compound & symmetry & case & method & remark & result & measured \\
\hline
Cu2 Th1 & P6/mmm, #191 & (11-20)-oriented surface, 10.8 Å thin film & DFT-PBEsol & - & surface energy σ 1.72 J m⁻² & - \\
rock-salt PbTe & Fm-3m & (110) surface, 11.4 Å film & DFT (LDA) & doubtful: it includes the strain energy of another functional's geometry & surface energy σ 0.50 J m⁻² & - \\
Zn4SSe3 & R3m & (11-20) surface, 9.8 Å film & DFT (r2SCAN) & doubtful: it includes the strain energy of another functional's geometry & surface energy σ 0.44 J m⁻² & - \\
L12 Fe3Ni & Pm-3m & (111) surface, 6.0 Å film & DFT-PBEsol & - & DOS within ~0.2 eV of EF 1.160 states/eV per atom; spin polarisation of the electronic states near the Fermi level -52.02 %; maximum site-projected spin moment 2.659 μB & - \\
Al2 Ca1 Pb2 Zr1 & I4mm, #107 & - & PET-MAD-S 1.6 (machine-learned potential) & - & V/N 23.8 Å^3/atom & - \\
rutile GeO₂ & P4₂/mnm, #136 & - & PET-OMat-S (machine-learned potential) & - & V/N 9.8 Å^3/atom & volume = 9.26 Å³/atom (diffraction) \\
MgZn3F8 & Immm & - & vdW-DF-cx & - & CBM effective mass 0.47 m₀ & - \\
Al5 Cu2 Rh5 Ti2 & P4mm, #99 & - & DFT-PBEsol & - & formation energy from the elements -0.78 eV atom⁻¹ & - \\